Within HSEsol, Y2O3 (P42/mcm) (on the lattice of Bi2O3) is found to have a calculated electronic band gap of 1.71 eV. In experiments on unstrained Y2O3 (cubic, Ia-3), the band gap is 5.6 eV.
Ti3WS3Se5 (No. 6) ((001) in-plane biaxial strain of +1.5%) was studied in PBE+D3(BJ), where its lattice constant a equals 5.914 angstrom, its unit-cell edge length b equals 3.386 angstrom, its lattice parameter c equals 12.04 angstrom, its mass per unit volume equals 5.638 g/cm3, its ⟨dNN⟩ equals 2.467 angstrom and its d_min(S–first shell) equals 2.399 angstrom.
Within DFT (PBEsol), SnO (stannous oxide) (No. 225) is found to have a K0 of 106 GPa. Experiment gives SnO (P4/nmm) a bulk modulus of 35 GPa (powder, energy-dispersive X-ray diffraction under pressure).
Within DFT (PBE), Fe6Tm2SrAs6 (No. 71) is found to have a cell volume per atom of 16.2 A^3/atom.
Within r2SCAN meta-GGA, In (Im-3m) is found to have a cell volume per atom of 26.7 A^3/atom. In the lab, In (I4/mmm) shows a volume of 25.49 Å³/atom (diffraction).
Within DFT (PBE), AgNa2TlO2 (No. 107) is found to have a lowest Γ-point phonon frequency excluding acoustic modes (imaginary reported as negative) of 39.46 cm⁻¹.
Within r²SCAN+rVV10, MgPbSe2 (No. 187) (remark: doubtful) is found to have an electronic density of states near the Fermi level (within about 0.2 eV) of 0.114 states/eV per atom.
NbTaP2 (No. 44) was studied in PET-MAD-S 1.6 (machine-learned potential), where its shear modulus (VRH average) equals 97.95 GPa, its aggregate Young's modulus Y (VRH) equals 246.6 GPa, its polycrystalline Poisson's ratio ν (Hill average) equals 0.259, its longitudinal wave speed cL in a polycrystal equals 5.850 km/s, its transverse sound velocity vt of the polycrystalline aggregate equals 3.337 km/s and its θD from the mean sound velocity equals 439.6 K.
Within DFT (PBEsol), TaBiBa2O6 (No. 148) is found to have a mass per unit volume of 8.134 g/cm3, a ⟨dNN⟩ of 2.164 angstrom, a lattice constant a of 6.072 angstrom, a lattice parameter c of 14.59 angstrom and an average nearest-neighbor distance at the 6-coordinate Bi site of 2.337 angstrom.
Within PW91, LiZn (Pm-3m) (remark: doubtful) is found to have a ⟨vF⟩ of 10.58 10⁵ m/s.
AlInGa4As6 (Cm) (+3.6% biaxial strain in the (001) plane) was studied in PBE0@PBE (remark: doubtful: a single step from semilocal orbitals may not be sound here), where its calculated direct gap Eg,dir equals 0.738 eV.
ScGaN2 (No. 187) (at the lattice parameters of GaAlN2) was studied in r2SCAN meta-GGA, where its calculated direct gap Eg,dir equals 2.158 eV.
Within DFT (PBE), AlInCu2O4 (No. 44) ((100) in-plane biaxial strain of -1%) is found to have a strain energy of 2.727 meV per atom and a mean in-plane stress σ∥ (positive = tensile) of -3.452 GPa.
Zn2SeTe (No. 156) ((11-20) in-plane biaxial strain of -0.5%) was studied in HSE06 hybrid DFT, where its calculated electronic band gap equals 1.27 eV. Measurements on unstrained ZnSe0.5Te0.5 (alloy, F-43m) find a band gap of 2.3 eV.
WTi2HfN4 (No. 156) (at 4.5 GPa) was studied in DFT (PBE), where its electronic density of states near the Fermi level (within about 0.2 eV) equals 0.507 states/eV per atom.
Sb3AlPAs3 (No. 6) was studied in DFT (PBEsol), where its enthalpy of formation equals 0.00 eV per atom.
Within DFT (PBEsol), PbLaScO4 (I4mm) (-1.5% uniaxial strain along [001]) is found to have a strain energy of 0.529 meV per atom and a uniaxial stress σ (positive in tension) of -0.750 GPa.
Within GFN1-xTB (tight binding), SnGeSi4N8 (No. 6) is found to have a lowest Γ-point phonon frequency excluding acoustic modes (imaginary reported as negative) of 82.31 cm⁻¹.
Within HSE06@PBE, In4Se3S (P3m1) (-0.5% uniaxial strain along [1-100]) is found to have a calculated electronic band gap of 1.06 eV.
Within DFT (PBEsol), a sheet of Zn3CdBr8 (on the lattice of Zn3CoBr8) is found to have a calculated direct gap Eg,dir of 3.428 eV.
NaKI2 (No. 166) ((0001) in-plane biaxial strain of +3%) was studied in r2SCAN meta-GGA, where its strain energy equals 4.061 meV per atom and its mean in-plane stress σ∥ (positive = tensile) equals 0.501 GPa.
Within DFT (PBEsol), double perovskite MoFeCa2O6 ((010) in-plane biaxial strain of +1.5%) (remark: doubtful) is found to have a calculated direct gap Eg,dir of 0.237 eV.
Cd6S5Te (No. 156) was studied in Stillinger-Weber (force field), where its stiffness matrix element C44 equals 33.17 GPa, its polycrystalline Poisson's ratio ν (Hill average) equals 0.247, its longitudinal wave speed cL in a polycrystal equals 4.582 km/s, its transverse sound velocity vt of the polycrystalline aggregate equals 2.655 km/s and its θD from the mean sound velocity equals 295.4 K.
Fe (elemental iron) (No. 139) ((110) in-plane biaxial strain of -2.4%) was studied in DFT (PBE), where its cell volume per atom equals 10.5 A^3/atom. Experimentally, unstrained Fe (Im-3m) has a volume of 11.64 Å³/atom (10 K, diffraction).